Calculated properties

With r2SCAN, we obtain for Mg₂BaSb₂ (No. 164) a calculated energy band gap of 1.20 eV. With r2SCAN, we obtain for Ga₄RhLaGe₂ (No. 123) a calculated energy band gap of 0.00 eV. Calculations on Co3RhSi2 (P-62m) with r2SCAN yield a calculated energy band gap of 0.00 eV. With r2SCAN, we obtain for Sn₂PdNb₂ (No. 57) a calculated energy band gap of 0.00 eV. Calculations on Co2Au2Se5 (P63/mmc) with r²SCAN+rVV10 yield a calculated energy band gap of 0.00 eV. In the lab, MnO2 (I4/m) shows a band gap of 1.3 eV (α). Calculations on hollandite-type manganese dioxide with r²SCANh yield a calculated energy band gap of 2.61 eV. With r²SCAN+rVV10, we obtain for ScCaRbS₃ (No. 11) a calculated energy band gap of 2.20 eV. Calculations on Rb₃Y₂As₃O₁₂ (No. 230) with DD-RSH-CAM with r²SCAN's spin-orbit coupling yield a calculated energy band gap of 7.49 eV. With r²SCAN+rVV10, we obtain for ScGe₃As₅ (No. 156) a calculated energy band gap of 0.00 eV. Calculations on NbRuK₂O₆ (No. 225) with HSE06 yield a calculated energy band gap of 0.85 eV. Calculations on Zn₃BaO₄ (No. 31) with r2SCAN yield a calculated energy band gap of 1.78 eV. Calculations on ordered Ta₀.₂₅Nb₀.₇₅N (No. 187) with r2SCAN yield a calculated energy band gap of 0.00 eV. Calculations on Sr₂GeO₃ (No. 185) with r2SCAN yield a calculated energy band gap of 2.37 eV. With HSE06, we obtain for Al₃Mg₃N₅ (No. 10) a calculated energy band gap of 3.38 eV. With QSGW, we obtain for PdSiS3 (Pbam) a calculated energy band gap of 2.99 eV. Calculations on Be₃SiS₅ (No. 186) with HSE06 yield a calculated energy band gap of 3.05 eV. With r2SCAN, we obtain for Ga₃Th₄La₃ (No. 186) a calculated energy band gap of 0.00 eV. Calculations on ordered Ba₁.₅Sr₀.₅MgIrO₆ (No. 224) with HSE06 yield a calculated energy band gap of 1.57 eV. With HSE06, we obtain for Th₂AlON₃ (No. 107) a calculated energy band gap of 1.43 eV. With r²SCAN+rVV10, we obtain for Sb2SiTe5 (P-1) a calculated energy band gap of 0.00 eV. With r2SCAN, we obtain for AlBe₈Mn₁₆Si₂₃ (No. 99) a calculated energy band gap of 0.00 eV. Calculations on Mn₂LiSbN (No. 123) with r2SCAN yield a calculated energy band gap of 0.00 eV. Calculations on V₂OCl₄ (No. 12) with HSE06+D3 yield a calculated energy band gap of 2.78 eV. When GeSe (Pnma) is measured, the band gap is 1.0 eV (single crystal, optical absorption). With HSE06, we obtain for alpha-germanium selenide (No. 62) a calculated energy band gap of 1.10 eV.